Computed values

Within DFT-PBE, MoNb5C3N3 in #156 is found to have an atomic volume of 11 Å^3/atom.

Within SevenNet-l3i5 (machine-learned potential), GaSc2YN4 in #139 is found to have a bulk modulus K of 189 GPa.

Ti3Ni2Al4 in C222 was studied in EAM (force field) (remark: doubtful: it relaxed to a cell whose proportions differ from the given one's by over 8%; without LO-TO splitting), where its highest-frequency Γ mode without LO–TO splitting equals 297 1/cm.

Within DFT-PBEsol, ordered Hf0.75Ti0.25O2 in #71 (+3% uniaxial strain parallel to [100]) is found to have an atomic volume of 12 Å^3/atom.

Within DFT-PBE, Ta3NbS10 in P4mm (at 1 GPa) is found to have an a-axis length of 6.497 Å, a c of 11.20 Å, a crystal density of 3.359 g/cm^3, a mean nearest-neighbour (NN) spacing of 2.318 Å, a distance from sulfur to the closest atom in its first coordination shell of 2.262 Å and a maximum distance from S to its first-shell neighbors of 2.363 Å.

HfZr2NbO8 in Cm was studied in DFT (r2SCAN), where its crystal density equals 5.772 g/cm^3, its mean nearest-neighbour (NN) spacing equals 2.052 Å, its a-axis length equals 11.22 Å, its lattice parameter b equals 3.988 Å, its c equals 8.025 Å and its cell angle beta (conventional cell) equals 111.3 deg.

In experiments on Al2O3 (C2/m), a = 11.795, b = 2.91, c = 5.621 Å (powder, diffraction structure refinement, on the paper's own axes). In experiments on unstrained Al2O3 (θ, C2/m), the density is 3600 kg/m³ (approximate value). Within DFT-PBE, θ-Al2O3 in #12 (+1% uniaxial strain parallel to [010]) is found to have an a-axis length of 11.88 Å, a lattice parameter b of 2.970 Å, a c of 5.674 Å, a crystal density of 3.488 g/cm^3, a mean nearest-neighbour (NN) spacing of 1.804 Å and a distance from aluminum to the closest atom in its first coordination shell of 1.771 Å.

ε-InSe in #187 (biaxially strained by -0.8% in the (0001) plane) was studied in PET-OMAD-S+D3(BJ) (machine-learned potential), where its atomic volume equals 27 Å^3/atom.